First-principles data

| crystal | space group | system | lab value | method | bulk modulus K [GPa] |
|---|---|---|---|---|---|
| wurtzite ZnTe | - | - | ZnTe (F-43m): bulk modulus = 51 GPa | DFT-LDA | 55 |
| InS | P-6m2, hexagonal | on the lattice of InSe | - | PET-OMat-S+D3(BJ) (machine-learned potential) | 14 |
| Li2SbPO6 | R-3 | - | - | PET-MAD-S 1.6 (machine-learned potential) | 190 |
| B20 AlPt | P2₁3, cubic | - | - | GGA-PBEsol | 204 |
| CsCl-type MgPd | - | - | - | MACE-MPA-0 (machine-learned potential) | 87 |
| AlZrB₄ | Pmmm, orthorhombic | - | - | PET-OMat-S (machine-learned potential) | 187 |
| 4H-Si | P63/mmc | - | Si (diamond, Fd-3m): bulk modulus = 99 GPa | CHGNet 0.3.0 (machine-learned potential) | 75 |
| HfTa₂C₃ | I4/mmm, tetragonal | - | - | PET-OMat-S (machine-learned potential) | 283 |
| SnMgSe₂ | P4/mmm, tetragonal | - | - | GGA-PBEsol | 59 |
| SnCu₄As | P4mm, tetragonal | - | - | MACE-MPA-0 (machine-learned potential) | 97 |
| TiNbCrN3 | P3m1 | - | - | SevenNet-0 (machine-learned potential) | 165 |
| Al₂Co₄NbTi | P4/mmm, tetragonal | - | - | PET-OMat-S (machine-learned potential) | 179 |